DFT results

LDA predicts that a neutral Zn vacancy defect (12-fold site) in Zn₂Sc (P6₃/mmc) (36 atoms/cell) has a density of states within about 0.4 eV of the Fermi energy of 0.893 states/eV per atom.
PBEsol gives Ti₃HfN₄Se₂ (Cm) a density of states within about 0.4 eV of the Fermi energy of 0.136 states/eV per atom and an enthalpy of mixing ΔH_mix from the P3̄m1 end members Ti₂N₂Se and Hf₂N₂Se of 20.43 meV/atom.
PBEsol predicts that the (001) surface of Bi₂GaIn₈ (Immm) (8.1 Å thick film) has a vacuum work function of 4.15 eV.
LDA gives a neutral Te vacancy (site 6 of 6) in CdHgZnTe3 (P3m1) (36-atom cell, from the pure elements) (remark: doubtful: it includes the strain energy of another functional's geometry) an E_form of 2.84 eV.
PET-OMat-S (machine-learned potential) gives Co2NiCu3 (P3m1) a C44 of 53.49 GPa and a Poisson's ratio ν_H in the Hill approximation of 0.323.
LDA gives Au₂₃CuSi₄ (I4/mmm) a density of states within about 0.4 eV of the Fermi energy of 0.293 states/eV per atom.
r2SCAN+D3(BJ) predicts that neutral H at an interstitial site in TiZr₂Se₆ (P3̄m1) (36 atoms/cell) has a theoretical energy gap between occupied and unoccupied states of 0.000 eV.
vdW-DF3-opt1 predicts that a Sb dopant on a P site in Cu₂AgPS₄ (Pmn2₁) (substitution level 1/4) (remark: doubtful: it includes the strain energy of another functional's geometry) has a substitution energy E_sub of 0.90 eV.
TM gives the (110) surface of Ag4Cu3 (C2/m) (10.9 Å film) a density of states within about 0.2 eV of the Fermi energy of 0.299 states/eV per atom.
v2-sregTM gives neutral N on the P site (site 2 of 2) in B₆N₃P₂As (P3m1) (48 atoms/cell) a density of states within about 0.4 eV of the Fermi energy of 0.041 states/eV per atom.
r2SCAN predicts that an In dopant on a Zn site (site 1 of 2) in Zn₆Cr (I4/mmm) (substitution level 1/24) has a substitution energy E_sub of 0.24 eV.
PBEsol predicts that a Sb dopant on a Si site (site 3 of 5) in Ge₃Si₅ (P2/m) (substitution level 1/20) has a theoretical energy gap between occupied and unoccupied states of 0.000 eV.
PBEsol predicts that the (100) surface of PrCu2Si2 (I4/mmm) (4.0 Å film) has a net magnetic moment μ of 0.43 μB per atom.
PBEsol predicts that neutral As on the Ru site (next to 2 As and 4 P) in RuAsP (P2/m) (relative to the pure elements, supercell of 24 atoms) has an E_form of 4.35 eV.
r2SCAN+rVV10 gives a two-dimensional (2D) nanosheet of PdMnTe₂ (R3m) (thickness of 2 layers) a theoretical VBM–CBM gap of 0.00 eV.
r2SCAN predicts that a neutral Pt-on-Cu antisite (site 5 of 5) in Pt4NiCu11 (Fmmm) (32-atom cell) has an avg. 1NN radial relaxation around the defect (+ outward, − inward) of 0.039 Å and a largest host-atom relaxation distance of 0.080 Å.
PBEsol predicts that the (001) surface of SnGaMn (I4/mmm) (18.3 Å thick film) has a surface energy σ of 0.96 J/m².
PBEsol predicts that BaMgAsH (P4/nmm) has a static k value of 15.6.
PBEsol predicts that a (110) slab of AgRhTi₄ (≈8 Å thick, Rh → Ir substitution at the outermost Rh sites) has a density of states within about 0.2 eV of the Fermi energy of 1.054 states/eV per atom, a near-E_F spin polarization of 15.94 % and a highest spin magnetic moment among all atomic sites of 0.816 Bohr magnetons.
B3PW91 predicts that orthorhombic perovskite lanthanum gallate has a theoretical VBM–CBM gap of 5.69 eV. Experiment gives it a band gap of 4.4 eV.
PBEsol gives PbSnLa₄O₁₀ (P2/m) an E_f of -2.68 eV atom⁻¹.
rSCAN gives a neutral S vacancy defect in cubic lithium sulfide (S-rich case, periodic cell with 48 atoms) (remark: doubtful: it includes the strain energy of another functional's geometry) an E_form of 5.27 eV.
HSE06 gives TiCdCs₂O₄ (I4̄) a cell length a of 6.190 Å, a unit-cell parameter c of 8.617 Å, a mass density of 4.929 g cm⁻³, a mean NN distance of 2.180 Å and a mean nearest-neighbour (NN) distance of cesium for a coordination number of 4 of 3.085 Å.
r2SCAN gives a vanadium dopant on a Sn site in a sheet of SnHf₂Se₆ (substitution level 1/4) an ionization energy of 6.05 eV.
LDA gives the (0001) surface of Al₄Co₃ (R3̄m) (19.2 Å thick film) (remark: doubtful: it includes the strain energy of another functional's geometry) a surface energy σ of 2.02 J/m².
r2SCAN predicts that the (10-10) surface of V2ZnN (P63/mmc) (12.4 Å film) has a density of states within about 0.2 eV of the Fermi energy of 0.590 states/eV per atom.
LDA predicts that a neutral Ni vacancy defect in NiPtY₂C (P4/mmm) (relative to the pure elements, supercell of 30 atoms) (remark: doubtful: it includes the strain energy of another functional's geometry) has an E_form of 3.34 eV.
HISS predicts that the (11-20) surface of Y4SnC2Bi (P-6m2) (7.2 Å film) (remark: doubtful: it includes the strain energy of another functional's geometry) has a surface energy σ of 1.08 J/m².
r2SCAN+D3(BJ) gives Na substituting for Nb in NbS (P3m1) (1 in 18) a density of states within about 0.4 eV of the Fermi energy of 0.532 states/eV per atom.
r2SCAN predicts that Co₂IrSc₄ (R3̄m) has a density of states within about 0.2 eV of the Fermi energy of 0.633 states/eV per atom.
HSE06 gives a Ga dopant on an Al site in Al₂TaTi (P4/mmm) (substitution level 1/16) a substitution energy E_sub of -0.01 eV.
r2SCAN gives neutral H at an interstitial site in AlCa₃Na₃Sb₄ (P6₃mc) (relative to the pure elements, supercell of 44 atoms) (remark: doubtful) an E_form of 1.16 eV.